compound  symmetry  system  method  remark  result  measured
Mo3Fe  Pm-3n, no. 223  -  DFT (PBEsol)  -  lowest optical phonon frequency at Γ (imaginary shown as negative) 140.7 cm⁻¹  -
PbMgSn3Se2Te3  Amm2, no. 38  +1% biaxial strain in the (001) plane  HSE06 hybrid DFT  -  calculated lowest direct band-gap energy E_dir 0.671 eV  -
Ti7Te  Fm-3m  at 12 GPa  HSE06 hybrid DFT  -  calculated band gap 0.0 eV  -
corundum-type V2O3  R-3c  +3% uniaxial strain along [11-20]  r2SCAN meta-GGA  -  volume per atom 10 A^3/atom  unstrained V2O3 (R-3c): volume = 9.88 Å³/atom (diffraction)
KAlSe2  C2/c, no. 15  -  DFT (PBEsol)  -  volume per atom 29 A^3/atom  -
Zr5W4  I4/mmm  -  r2SCAN meta-GGA  -  volume per atom 20 A^3/atom  -
Cd2Zn4S3Se3  P3m1, no. 156  -  DFT (PBEsol)  -  lowest optical phonon frequency at Γ (imaginary shown as negative) 26.92 cm⁻¹  -
Nb5Te4  I4/m  +2% uniaxial strain along [001]  PET-OMat-S (machine-learned potential)  -  energy relative to the unstrained structure 1.149 meV/atom; uniaxial stress (tension positive) 0.812 GPa  -
PdAuSn6  R-3, no. 148  -  HSE12  -  DOS near E_F (about ±0.2 eV) 0.332 states/eV per atom  -
Ti3Al7  C2/m, no. 12  -3.6% biaxial strain in the (001) plane, other dimensions held  r2SCAN meta-GGA  -  DOS near E_F (about ±0.2 eV) 0.427 states/eV per atom; energy relative to the unstrained structure 41.16 meV/atom; average in-plane stress (tensile positive) -12.39 GPa  -
CrFe5In2  I4/mmm, no. 139  -  r2SCAN meta-GGA  doubtful  magnetization M 1.3 μB per atom  -
KTiSe2  C2/c, no. 15  on the lattice of RbTiSe2  DFT (PBEsol)  -  calculated band gap 0.3 eV  -
MnBi2S4  C2/m, no. 12  spins alternating (001) planes  TASK  -  calculated lowest direct band-gap energy E_dir 2.120 eV  -
Pb5CdS3Te3  P3m1, no. 156  -  r2SCAN meta-GGA  -  directional harmonic mean hole mass ⟨1/m_h*⟩⁻¹ 0.379 m_0; median optical transition energy 2.688 eV  -
InGaZnO4 (IGZO)  R3m, no. 160  +4.5% shear strain between [11-20] and [1-100]  PET-OMat-S (machine-learned potential)  -  energy relative to the unstrained structure 4.322 meV/atom; τ 2.481 GPa  -
Pt2PdSi2  P4/mbm, no. 127  -  DFT-LDA  -  DOS near E_F (about ±0.2 eV) 0.143 states/eV per atom  -
HfTiSi  P4/nmm, no. 129  -  r²SCAN+rVV10  -  calculated band gap 0.0 eV  -
Sr2CaBr6  C2/m, no. 12  +1.5% uniaxial strain along [001]  PET-OMAD-S+D3(BJ) (machine-learned potential)  -  volume per atom 32 A^3/atom  -
Ba2Sr2Zn  I4/mmm, no. 139  +0.75% uniaxial strain along [100]  r2SCAN meta-GGA  -  calculated band gap 0.0 eV  -
Pb2FeAsO6  Fm-3m, no. 225  -  LAK  not the ground state  calculated band gap 1.2 eV  -
ZrCu6Al  P4/mmm  -  r2SCAN meta-GGA  -  formation enthalpy -0.1 eV per atom  -
Ca4Mg2As2BiSb  Cm, no. 8  +1% uniaxial strain along [001]  r2SCAN meta-GGA  -  a-axis lattice constant 16.57 angstrom; b-axis length 4.419 angstrom; unit cell dimension c 7.803 angstrom; density 4.009 g/cc; mean nearest-neighbour distance 2.833 angstrom; shortest Bi–neighbor distance in the first coordination shell 2.958 angstrom  -
C8H6Se2  P21/c  at 1 GPa  DFT-LDA  -  volume per atom 10 A^3/atom  -
CoCu5  P2/m  on the lattice of AlCu5  DFT (PBEsol)  -  mean nearest-neighbour distance 2.527 angstrom; ⟨d⟩ from the Co site to its 12 NNs 2.554 angstrom  -
C10H4F2O2Se  Pnma, no. 62  -  rVV10  -  calculated band gap 2.8 eV  -
CO2 (carbon dioxide)  Pnma, no. 62  -  PBEsol+D3(BJ)  -  calculated band gap 6.6 eV  -
Ca2ZnIn2  C2/m, no. 12  -  SevenNet-l3i5 (machine-learned potential)  without LO-TO splitting  ω_max(Γ) 161 cm⁻¹  -
wurtzite gallium phosphide  P63mc, no. 186  +3.38% shear strain between [1-100] and [11-20]  SevenNet-0 (machine-learned potential)  -  energy relative to the unstrained structure 2.151 meV/atom; τ 0.992 GPa  -
Cu2Al  C2/c, no. 15  -  PET-OMAD-S (machine-learned potential)  -  volume per atom 12 A^3/atom  -
ZnWSe4  Pnc2, no. 30  -  DFT (PBEsol)  -  volume per atom 21 A^3/atom  -
ScAg3As2O8  C2/m, no. 12  +0.8% biaxial strain in the (100) plane  r2SCAN meta-GGA  -  electron band mass 0.38 m_0  -
In3AlNP3  Amm2, no. 38  -  r²SCAN+rVV10  -  calculated band gap 0.0 eV  -